Calculated properties

Formula  Space group  Case  Functional  Formation energy [eV/atom]  measured
monoclinic Ge5Se6  C2/m, no. 12  -  r2SCAN+rVV10  -0.17  -
LiCaSb  F-43m  -  r2SCAN+rVV10  -0.94  -
trigonal titanium tungsten oxide Ti2WO6  P-31m, no. 162  -  r2SCAN  -2.82  -
TiCu2  Cmcm  -  r2SCAN  -0.13  -
rhombohedral bismuth indium sulfide BiInS2  R-3m, no. 166  -  r2SCAN  -0.40  -
triclinic Ca3La2Ag3TiF18  P1, no. 1  -  PBE0  -3.41  -
cubic Sc-Pd-Sn compound ScPd6Sn  Fm-3m, no. 225  -  r2SCAN  -0.68  -
orthorhombic lithium chromium oxide Li3CrO4  Pmn21, no. 31  -  r2SCAN+U  -2.17  -
orthorhombic CuSbS2  Pnma, no. 62  -  r2SCAN  -0.27  formation enthalpy = -0.3288 eV/atom (powder, 298 K, EMF with a Cu+ solid electrolyte)
triclinic K7Ca8Bi8ZnCl48  P1, no. 1  -  HSEsol  -1.77  -
cubic CoAsS  P213, no. 198  -  r2SCAN+rVV10  -0.51  -
monoclinic Y8RuSi7O28  Cm, no. 8  -  r2SCAN0  -3.39  -
La3Cu4Ge4  Immm  -  r2SCAN  -0.68  -
hexagonal Ti2V2SiC3  P63/mmc, no. 194  -  r2SCAN  -0.79  -
triclinic Ni28Si42O  P1, no. 1  ISPIN = 1  r2SCAN  -0.39  -
triclinic copper titanium niobium oxide CuTi5Nb18O36  P1, no. 1  -  r2SCAN+U  -2.74  -
CuAu-ordered GaAlAs2  P-4m2, no. 115  -  HSE06  -0.53  -
CuAg9  P4/mmm  -  r2SCAN  0.03  -
monoclinic lithium thallium cadmium selenide LiTlCdSe3  Cm, no. 8  -  r2SCAN+rVV10  -0.71  -
monoclinic magnesium tantalum oxide Mg3Ta2O8  C2/c, no. 15  -  r2SCAN  -3.05  -
orthorhombic Sc-Hf-Sn compound ScHf2Sn  Cmcm, no. 63  -  r2SCAN  -0.44  -
triclinic Cu16Zn7CrSn8Se24S8  P1, no. 1  -  r2SCAN  -0.48  -
BaGe4O9  C2  -  r2SCAN  -2.07  -
orthorhombic scandium ruthenium germanide ScRuGe2  Pbam, no. 55  -  r2SCAN  -0.69  -
triclinic Al24RuB7N32  P1, no. 1  -  r2SCAN  -1.29  -
tetragonal BaZnPF  P4/nmm, no. 129  -  HSE06+D3  -2.09  -
Ru3AuAl4  Pmmm  -  r2SCAN  -0.72  -
monoclinic terbium iron silicide TbFeSi2  P21/m, no. 11  -  r2SCAN  -0.64  -
cubic lead chloride PbCl2  Fm-3m, no. 225  -  r2SCAN+rVV10  -1.43  PbCl2 (PbCl2 structure, Pnma): formation enthalpy = -359.6 kJ/mol
tetragonal ZnIn2GeN4  I-42m, no. 121  -  r2SCAN  -0.17  -
tetragonal Y-Ni-Zn compound YNi9Zn2  P4/mbm, no. 127  -  r2SCAN  -0.21  -
orthorhombic HgCdPI  Pmma, no. 51  -  r2SCAN+rVV10  -0.31  -